Computed values

PBEsol run on CsSrH2F in P4/mmm, +3% biaxial strain parallel to (001) (remark: without LO-TO splitting) finished: ω_max(Γ) = 925 cm-1
r²SCAN run on CuAu-type copper indium sulfide (remark: without LO-TO splitting) finished: ω_max(Γ) = 306 cm-1 [experimental value: CuInS2 (I-42d): highest zone-centre phonon = 328 cm⁻¹ (infrared spectroscopy)]